We ran PBE on hexagonal Ho<sub>3</sub>NiAl<sub>3</sub>Si<sub>2</sub> in P-62m, no. 189 and found that its formation energy is -0.72 eV per atom.

We ran r2SCAN on Cl4NaNi in Fdd2 and found that its density is 2.75 g/cm³, its energy above competing phases is 144 meV/atom and its cohesive energy is 2.93 eV/atom.

We ran r2SCAN+rVV10 on orthorhombic ScOI in Pmmn, no. 59 and found that its magnetic moment is 0.00 μB per atom.

When cubic Cs<sub>2</sub>HgTe in Fm-3m, no. 225 is calculated with r2SCAN+rVV10, the density is 5.68 g/cm³, the energy above competing phases is 12 meV/atom and the cohesive energy is 2.14 eV/atom.

When orthorhombic Sm<sub>2</sub>ZrS<sub>5</sub> in Pnma, no. 62 is calculated with G0W0 from r2SCAN (remark: 4f levels left out), the least direct gap by G0W0 from r2SCAN is 2.22 eV and the excess of the least direct gap over the band gap by G0W0 from r2SCAN is 0.00 eV.

When SD-Li<sub>2</sub>PO<sub>2</sub>N is calculated with r2SCAN, the calculated least direct gap is 6.57 eV.

We ran PBEsol on CoPdZn2 in Fm-3m and found that its volume is 12.5 Å³ per atom.

When trigonal La<sub>2</sub>GeI<sub>2</sub> in P-3m1, no. 164 is calculated with rev-vdW-DF2, the formation energy is -1.30 eV per atom.

We ran r2SCAN on rhombohedral K<sub>4</sub>Pt<sub>5</sub>Ge<sub>3</sub> in R3, no. 146 (without spin polarization) and found that its volume is 25.8 Å³ per atom.

We ran r2SCAN+U on orthorhombic RbCoO<sub>2</sub> in Pna2<sub>1</sub>, no. 33 and found that its volume is 16.4 Å³ per atom.

We ran LDA+U on monoclinic Ni<sub>2</sub>Fe<sub>3</sub>F<sub>10</sub> in C2/m, no. 12 and found that its twist of the spin spiral, by the generalised Bloch theorem is 0 ° per nm.

When monoclinic Lu<sub>10</sub>O<sub>11</sub>(SeO<sub>3</sub>)<sub>4</sub> in C2/c, no. 15 is calculated with HSE06, the volume is 14.2 Å³ per atom.

When rhombohedral K<sub>3</sub>Na(NO<sub>3</sub>)<sub>4</sub> in R-3, no. 148 is calculated with r2SCANh, the calculated least direct gap is 3.87 eV, the density is 2.14 g/cm³ and the energy above competing phases is 17 meV/atom.

We ran r2SCAN on orthorhombic AcInNb<sub>2</sub>O<sub>7</sub> in Amm2, no. 38 and found that its magnetic moment is 0.00 μB per atom.

When monoclinic MnRuOBr<sub>4</sub> in P2/m, no. 10 is calculated with r2SCAN+U+rVV10, the density is 4.84 g/cm³ and the energy above competing phases is 23 meV/atom.

When La3Os2Cu2Br2 in P3m1 is calculated with PBE, the largest atomic moment is 0.16 μB, the magnetisation is 0.04 T, the size of the spin polarisation at Fermi level is 29 % and the lead of parallel spins over the best other order is 0.0 meV per magnetic atom.

We ran r2SCAN+rVV10 on tetragonal ordered Cs<sub>0.5</sub>K<sub>0.5</sub>H in P4/nmm, no. 129 and found that its density is 2.55 g/cm³ and its cohesive energy is 1.84 eV/atom.

We ran r2SCAN on half-Heusler LiMgP and found that its magnetic moment is 0.00 μB per atom.

When tetragonal Zn<sub>3</sub>FeS<sub>4</sub> in P-4m2, no. 115 is calculated with HSE06, the calculated band gap is 2.76 eV.

When tetragonal Co<sub>5</sub>Se<sub>4</sub>I<sub>2</sub> in P-4m2, no. 115 is calculated with r2SCAN+rVV10, the volume is 24.2 Å³ per atom.

When MoMn3B4 in Imm2 is calculated with r2SCAN, the volume is 9.0 Å³ per atom.

When monoclinic LaNd<sub>3</sub>Fe<sub>4</sub>O<sub>12</sub> in Pm, no. 6 is calculated with r2SCAN linear response, the magnon bandwidth by linear response is 101 meV, the Curie-Weiss temperature by linear response is -809 K and the magnon speed by linear response is 35.1 km/s.

We ran PBE on KBOS in C2 and found that its density is 1.71 g/cm³ and its cohesive energy is 4.93 eV/atom.

When triclinic Zr<sub>2</sub>IBrCl<sub>2</sub> in P-1, no. 2 is calculated with r2SCAN+rVV10, the formation energy is -1.60 eV per atom.

We ran r2SCAN on gamma TiAl and found that its formation energy is -0.44 eV per atom. As measured, it has a formation enthalpy of -72.7 kJ/mol.

We ran DD-RSH-CAM with spin-orbit coupling on GaAlGe2Te2 in P21/m and found that its calculated excess of the least direct gap over the band gap by DD-RSH-CAM is 0.00 eV.

When K2MgCoF6 in P4/mmm is calculated with r2SCAN+U, the magnetic moment is 0.00 μB per atom.

When orthorhombic NaLi<sub>2</sub>P in Pmmn, no. 59 is calculated with r2SCAN, the magnetic moment is 0.00 μB per atom.

We ran HSE06 on cubic Hg<sub>3</sub>Cl<sub>2</sub> in Pa-3, no. 205 and found that its calculated least direct gap is 3.21 eV.

When UPd5Al2 in I4/mmm is calculated with r2SCAN (remark: the magnetic order is undecided), the largest atomic moment is 2.31 μB, the magnetisation is 0.23 T, the size of the spin polarisation at Fermi level is 66 % and the lead of parallel spins over the best other order is 0.0 meV per magnetic atom.

When cubic Li<sub>2</sub>BeF<sub>4</sub> in Fd-3m, no. 227 is calculated with an optimally tuned hybrid (PBE-based), the calculated excess of the least direct gap over the band gap, by the optimally tuned hybrid is 0.02 eV, the tuned share of exact exchange at short range is 47.7 % and the spread of the Wannier function that it's tuned on is 0.54 Å².

We ran PBE+U on monoclinic CoCrO(AsO<sub>4</sub>) in C2/c, no. 15 and found that its magnetic moment is 0.00 μB per atom.